Simulation summary

WTiO4 in Pmma was studied in r²SCAN, where its E_f equals -2.58 eV/atom.

Within GGA-PBEsol, a Sb substitutional in Si in I41/amd (doped at 1 in 32, biaxially strained by -0.8% in the (001) plane) is found to have an a-axis length of 3.822 Å, a cell length c of 5.518 Å, a mean distance between the dopant and its 4 nearest neighbours of 2.565 Å and a volumetric strain based on volume per atom of 1.085 %.

Within GGA-PBE, Ba3TiNb2O9 in P-3m1 is found to have a theoretical E_gap of 0.00 eV.

hexagonal HfB2 was studied in GGA-PBEsol, where its DOS near E_F (about ±0.4 eV) equals 0.091 states/eV per atom.

A neutral In-on-Ga antisite (site 2 of 2) in InGa2P3 in P63mc (36-atom cell, from the pure elements) was studied in optB88-vdW (remark: doubtful: it includes the strain energy of another functional's geometry), where its ΔE_f equals 0.60 eV.

GaAlP2(11-20) in P3m1 (7.6 Å thick film) was studied in r²SCAN, where its ionization potential equals 5.93 eV.

Within PBE+D3(BJ), a sheet of ScNbPTe2 in R3m (1 layer) is found to have a DOS near E_F (about ±0.2 eV) of 0.677 states/eV per atom.

Si3CGe2 in P3m1 was studied in GGA-PBEsol, where its a-axis length equals 3.643 Å and its cell length c equals 9.113 Å.

Within PET-OMAD-S+D3(BJ) (machine-learned potential), Sn5S7Se3 in Cm is found to have an average volume per atom of 21.8 A^3/atom.

Within optB88-vdW, TiSn2SiO8 in C2/m is found to have an E_f of -2.34 eV/atom.

Pb2SSe(100) in P4/nmm (4.2 Å thick film) was studied in r²SCAN, where its E_vac − E_CBM equals 3.07 eV.

An ultrathin sheet of Ta3WS8 was studied in SevenNet-l3i5 (machine-learned potential), where its E_f equals -1.00 eV/atom.

wurtzite ZnTe(10-10) in P63mc (3.7 Å thick film) was studied in GGA-PBEsol, where its ionization potential equals 5.38 eV. Measurements on ZnTe (F-43m) find an ionisation energy of 5.79 eV.

A Tl substitutional on Cd in PbCdSSe in P3m1 (1 out of 9) was studied in rev-vdW-DF2, where its a-axis length equals 4.062 Å, its cell length c equals 7.067 Å, its mean distance between the dopant and its 6 nearest neighbours equals 2.964 Å and its volumetric strain based on volume per atom equals 0.776 %.

Within PBE+U, an ultrathin sheet of Cr4O4BrCl3 (remark: doubtful) is found to have an ionization potential of 6.45 eV.

Cs2Sn2Cl3Br3 in Amm2 was studied in PW91, where its m_h* (harmonic average over directions) equals 0.140 m_e.

Within GGA-PBE, Li2CuGe(110) in F-43m (4.2 Å thick film) is found to have a surface energy σ of 0.71 J/m^2.

Cs3Mg3Br5Cl4 in P-1 was studied in PBEsol+D3(BJ), where its m_h* (harmonic average over directions) equals 1.078 m_e and its energy of mixing ΔE_mix (reference states: CsMgCl3 and CsMgBr3, both in space group R-3m) equals 2.633 meV per atom.

The (001) surface of CoAl4 in I4/m (7.5 Å film) was studied in GGA-PBEsol, where its theoretical E_gap equals 0.00 eV.

Within LDA, beta-SiC is found to have an average volume per atom of 10.1 A^3/atom. When it is measured, the volume is 10.35 Å³/atom (diffraction).

An ultrathin sheet of Sb4SSeTe4 was studied in GGA-PBEsol (remark: doubtful), where its E_vac − E_CBM equals 4.75 eV.

Within r²SCAN, a neutral As interstitial in Nb8As3P5 in Cm (32-atom cell) is found to have a maximum change in position of a host atom of 1.931 Å.

An ultrathin sheet of GeGa2Te4 in R3m (N = 2 layers) was studied in vdW-DF-C09 (remark: doubtful), where its work function equals 4.86 eV.

Within LDA, SrNi2Ge2(100) in I4/mmm (12.4 Å thick film) is found to have a DOS near E_F (about ±0.2 eV) of 0.635 states/eV per atom.